DFT results

At the DFT (r2SCAN) level, the (110) surface of Ti3O3N2 (space group Cmcm) shows a surface formation energy of 0.94 J/m^2.

At the r²SCAN+rVV10 level, TiO(SO4) (space group Pnma) shows a magnetization M of 0.00 μ_B/atom.

According to r²SCAN+DMFT at 600 K with a fixed double counting, paramagnetic, with an assumed rate for phonons, Mn3As (space group Cmcm) has a ρ(T = 600 K) calculated within DMFT of 215 μΩ-cm and a thermoelectric power calculated within DMFT at 600 K of -6.4 uV/K.

According to Boltzmann equation in the hybrid HSE06, chalcopyrite CuGaTe2 (space group I-42d) (temperature: 300) has an average κ_L at 300 K (HSE06, BTE) of 9.91 W/mK, a HSE06 Boltzmann-transport lattice thermal conductivity κ_l along the poorest-conducting direction at 300 K of 9.73 W/mK, a lattice thermal conductivity anisotropy ratio κ_max/κ_min at 300 K (BTE, HSE06) of 1.05, a mean frequency-normalised phonon linewidth at 300 K from HSE06 Boltzmann transport of 1.07 % and a relative coherence contribution to the lattice thermal conductivity at 300 K (BTE, HSE06) of 1.28 %. Experiment gives CuGaTe2 (I-42d) a thermal conductivity of 8 W/(m K) (polycrystal, 295 K, laser flash with Dulong-Petit heat capacity).

At the hybrid DFT (HSE06) level, ordered Mg0.75Zn0.25Te (space group P-43m) shows a formation enthalpy of -0.93 eV atom⁻¹.

At the Boltzmann equation in r²SCAN+rVV10 level, Cd3Se2S (space group Cc) shows a κ_ph anisotropy ratio (max/min, 300 K, r2SCAN-BTE) of 1.20, a lowest directional κ_L at 300 K (r2SCAN, phonon BTE) of 4.40 W/mK, a r2SCAN Boltzmann-equation mean phonon linewidth relative to frequency at 300 K of 2.29 % and an average lattice thermal conductivity at 300 K from the Boltzmann transport equation with r2SCAN of 4.91 W/mK.

According to DFT (r2SCAN), YbBr2 (space group Fm-3m) has a density ρ of 6.13 g/cc, a decomposition energy ΔE_d (compound minus competing phases) of 94 meV/atom and a cohesive energy of 3.66 eV atom⁻¹.

According to r²SCAN+rVV10, Ga3S (space group R-3m) has a shear modulus of elasticity of 36 GPa and a Young's modulus (Y) of 91 GPa.

At the Boltzmann equation in the hybrid HSE06 level, Na2Sb4O11 (space group R-3c) (temperature: 300) shows an average κ_L at 300 K (HSE06, BTE) of 3.86 W/mK, a HSE06 Boltzmann-transport lattice thermal conductivity κ_l along the poorest-conducting direction at 300 K of 3.30 W/mK, a lattice thermal conductivity anisotropy ratio κ_max/κ_min at 300 K (BTE, HSE06) of 1.51, a mean frequency-normalised phonon linewidth at 300 K from HSE06 Boltzmann transport of 2.32 % and a relative coherence contribution to the lattice thermal conductivity at 300 K (BTE, HSE06) of 14.78 %.

At the derived from Berry phases for the Born charges (r²SCAN+U) level, In3VO6 (space group Ia-3) shows a largest principal Born effective charge of V of 3.83 e.

According to DFT (r2SCAN), CaPdIn4 (space group Cmcm) has a r2SCAN resistivity of a square wire of width 8 nm at 300 K, including any spin-orbit correction of 26.9 μΩ-cm, a Drude relaxation time at 300 K (r2SCAN, with any spin-orbit correction) of 11.0 fs, a Ziman resistivity ρ_e-ph at T = 77 K (r²SCAN plus SOC correction, if any) of 3.35 μΩ-cm, an intraband plasma energy at the r2SCAN level of 5.28 eV, a temperature coefficient of the phonon-limited resistivity at 300 K (r2SCAN, with any spin-orbit correction) of 0.344 % per K and a r2SCAN electrical resistivity anisotropy ratio (max/min, including any SOC correction) of 1.75.

According to r²SCAN+rVV10, ThZrSb (space group I4/mmm) has a mean atomic volume of 26.9 Å3/atom.

According to r²SCAN+DMFT at 600 K with no U on the anions, paramagnetic, from the conductivity under 0.5 eV, Ti3SnN2 (space group P63/mmc) (double counting: following, bands: r2scan, kelvin: 600, wavelength: 5000) has a DMFT plasma frequency from the optical conductivity below 0.5 eV of 4.65 eV.

At the DFT (r2SCAN) level, UCo (space group I2_13) shows a shear modulus of elasticity of 71 GPa and a Young's modulus (Y) of 193 GPa.

At the r²SCAN+rVV10 level, YSc3O6 (space group Ia-3) shows a shear modulus of elasticity of 80 GPa and a Young's modulus (Y) of 208 GPa.

According to r²SCAN with independent particles and HSE06's gap, where absorption reaches 1 per μm, ordered Sr0.5Ca0.5CdO2 (space group Cmmm) (remark: 0.65 eV above the gap) has a threshold energy hν for an absorption coefficient of 1 per micron of 2.18 eV.